Simulation summary

BaSc2As2 (I4/mmm) was studied in HSE06, where its bulk modulus equals 44 GPa. CsNaZrF$_6$ (P312) was studied in HSE06+BSE, where its E$_b$^exc of the direct-exciton ground state equals 4.112 eV, its energy of the first bright exciton equals 5.980 eV and its refractive index at 589 nm including excitonic effects equals 1.458. Measurements on Cu3N (cubic anti-ReO3, Pm-3m) find a highest zone-centre phonon of 629.1 cm⁻¹ (film, FTIR reflectivity and transmissivity). Within r2SCAN, cubic cuprous nitride (+1.5% biaxial strain parallel to (001)) (remark: without LO-TO splitting) is found to have an ω$_{max}$(Γ) of 697 cm^-1. cesium hexafluoroiodate(V) (R$\bar{3}$) (+1% biaxial strain parallel to (10$\bar{1}$0)) was studied in r2SCAN, where its strain energy per atom equals 0.344 meV atom⁻¹ and its average in-plane stress (tensile positive) equals 0.286 GPa.